First-principles data

perovskite yttrium chromite
functional: LDA+U
remark: not the ground state
highest spin moment of any atom: 2.792 μB
observed: ordered moment = 2.45 μB (orthorhombic perovskite, for Cr, 12 K, neutron powder diffraction)

C4H16B5NO11 (P1, no. 1), +1.5% isotropic strain within the (001) plane
functional: rVV10
remark: doubtful: the cell isn't fully relaxed
hole eff. mass (directional harmonic avg.): 8.674 m0
strain-induced change in total energy: 0.498 meV atom⁻¹
mean in-plane stress σ∥ (positive = tensile): 0.538 GPa

C6H18AlCl3N2 (Pnma, no. 62), uniaxial strain ∥ [100]: -1%
functional: rVV10
volume: 10 Å3/atom
observed: unstrained C6H18AlCl3N2 (Pnma): volume = 10.38 Å³/atom (203 K, diffraction)

TiNbN (P4/nmm)
functional: optB86b-vdW
theoretical electronic band gap: 0.0 eV

BaCuPb2 (Cmcm)
functional: GAM
volume: 33 Å3/atom

In3Pd4 (R-3, no. 148)
functional: DFT-PBEsol
density of electronic states g(E) within roughly 0.4 eV on either side of the Fermi level: 0.368 states/eV per atom

Pt2UGe2 (P4/nmm, no. 129)
functional: DFT-r2SCAN
net magnetization: 0.5 μ_B/atom

Bi5GeS5 (C2/m)
functional: PET-OMat-S (machine-learned potential)
lowest q = 0 optical phonon frequency ν_opt (minus sign if imaginary): -74.38 cm⁻¹

AlPt2 (Pnma, no. 62), +0.5% isotropic strain within the (100) plane
functional: DFT-r2SCAN
density of electronic states g(E) within roughly 0.4 eV on either side of the Fermi level: 0.350 states/eV per atom
strain-induced change in total energy: 0.745 meV atom⁻¹
mean in-plane stress σ∥ (positive = tensile): 1.697 GPa

silver tetracyanoborate (P-43m, no. 215), uniaxial strain ∥ [001]: +1.6%
functional: DFT-HSE06
remark: doubtful
hole eff. mass (directional harmonic avg.): 4.875 m0

CoRh3 (P63/mmc, no. 194)
functional: r²SCAN-L
remark: doubtful: it includes the strain energy of another functional's geometry
formation enthalpy: 0.0 eV per atom

ordered MgTiIrIn0.5Al0.5 (P-4m2, no. 115)
functional: WC
remark: doubtful
effective mass of electrons: 1.02 m0